Al6 La1 Ni3 Pt1 (Amm2, No. 38) by HSE06 hybrid DFT → enthalpy of formation -0.77 eV per atom
As4 Be2 Ge1 Si1 (Ama2, No. 40) by DFT (PBEsol) → relative energy E_rel (reference: I-4 ordering) 30.98 meV/atom
NiTi (P-3), -1% uniaxial strain along [0001] by MACE-MPA-0 (machine-learned potential) → atomic volume 13.6 A^3/atom; vs lab value: unstrained NiTi (P-3): volume 13.66 Å³/atom (diffraction)
Co4 Ni1 S8 V1 (R3m, No. 160), +3% biaxial strain in the (0001) plane, other dimensions held by r2SCAN meta-GGA → maximum spin magnetic moment on a single atom 2.241 μB, strain energy 23.45 meV/atom, mean in-plane stress σ∥ (positive = tensile) 7.791 GPa
naldrettite (Pd2Sb) by HSE06 hybrid DFT → atomic volume 17.3 A^3/atom
Co2Pt3Ni3 (Pm) by DFT (PBEsol) → net spin moment 0.86 Bohr magnetons per atom
Al4 V2 Y1 (I4/mmm, No. 139), on the lattice of YTi2Al4 by DFT (PBEsol) → density of states N(E) averaged over approximately EF ± 0.2 eV 0.646 states/eV per atom
Co3 Pu1 (R-3m, No. 166), +1.5% biaxial strain in the (0001) plane by PBEsol+SOC (remark: doubtful) → calculated bandgap 0.00 eV
Be2 Hg3 Se4 Te1 (Imm2, No. 44), on the lattice of Cd3Be2Se4Te by HISS+SOC → calculated Eg (direct) 0.882 eV
Cd2 Mg2 S3 Se1 (R-3m, No. 166) by SevenNet-0 (machine-learned potential) → atomic volume 20.0 A^3/atom
L12 TiAl3 (Pm-3m) by optB88-vdW → atomic volume 16.0 A^3/atom
cinnabar (HgS) (P3221, No. 154), -1.5% biaxial strain in the (11-20) plane by rev-vdW-DF2 → strain energy 1.712 meV/atom, mean in-plane stress σ∥ (positive = tensile) -0.760 GPa